- Ca<sub>3</sub>Ge<sub>4</sub> [P6<sub>3</sub>/m]: DFT (r2SCAN) volume 24 Å³/atom
- Sc<sub>5</sub>NbRu<sub>6</sub> [Immm]: DFT (r2SCAN) volume 16 Å³/atom
- Li2MnCrSe4 [P2/m]: DFT (r2SCAN) volume 19 Å³/atom
- Li<sub>2</sub>BaSiO<sub>4</sub> [P6<sub>3</sub>cm]: DFT (r2SCAN) volume 13 Å³/atom [expt.: volume 12.55 Å³/atom (298 K, diffraction)]
- Sr<sub>2</sub>Cu<sub>3</sub>GaGe<sub>4</sub> [P-4m2]: DFT (r2SCAN) volume 19 Å³/atom
- CsTlCaCl<sub>6</sub> [P312]: r2SCAN+rVV10 volume 35 Å³/atom
- MgZn(TeO<sub>3</sub>)<sub>2</sub> [C2/c]: DFT (r2SCAN) volume 14 Å³/atom
- Cs6OCl4 [R-3c]: r2SCAN+rVV10 volume 37 Å³/atom [expt.: volume 38.18 Å³/atom (diffraction)]